Computed values

| formula | symmetry | method | calculated bandgap [eV] | lab value |
|---|---|---|---|---|
| KGeCl3 (potassium germanium chloride) | R-3 | DFT-HSE06 | 4.61 | - |
| ordered Hg0.5Zn0.5I2 | P-4m2 | DFT-HSE06 | 2.50 | - |
| Ti2O4·3H2O | C2 | DFT-HSE06 | 4.67 | - |
| CH3Cl | Cmc21 | DFT-HSE06 | 7.15 | - |
| PdK2H3 | P4/mmm | r²SCAN+rVV10 | 1.36 | - |
| Li3TaO4 (lithium orthotantalate) | C2/m | r²SCAN+rVV10 | 5.33 | Li3TaO4 (alloy, Fm-3m): band gap = 4.65 eV |
| Ba2BiSbI2 | P-4m2 | PBE+D3 | 0.00 | - |
| Tl2MnTcCl6 | C2/m | DFT-HSE06 | 1.78 | - |
| ZrCl2 (zirconium dichloride) | P6_3/mmc | HSE06+D3 | 1.39 | - |
| GaCu3S4 | I-42m | DFT-r2SCAN | 0.00 | - |
| InTlCl2 | Amm2 | DFT-HSE06 | 2.05 | - |
| Ca2K8Rb3H7 | I4/mmm | DFT-r2SCAN | 0.00 | - |
| ScLuS3 | Pmmn | DFT-HSE06 | 2.24 | - |
| Ba3Ti3O6(BO3)2 | P-62m | DFT-HSE06 | 3.73 | - |
| CsHS | I4/m | DFT-HSE06 | 4.56 | - |
| ScCu2YTe4 | P2/m | DFT-HSE06 | 0.59 | - |
| Ga2Rh3La | P6/mmm | r²SCAN+rVV10 | 0.00 | - |
| Rb2Zn3Te2Se2 | C2 | DFT-HSE06 | 2.06 | - |
| CsTaS3 | P63/mmc | DFT-HSE06 | 0.00 | - |
| AgPb2SeI3 | P3m1 | PBE0 | 2.37 | - |
| KPt7(CN)15 | C2 | DFT-HSE06 | 4.19 | - |
| KCl3 | P-3c1 | DD-r²SCANH | 4.99 | - |
| InBaGeH | P3m1 | DFT-HSE06 | 0.83 | - |
| TiGa2Sr3O8 | P2_1 | DFT-HSE06 | 4.81 | - |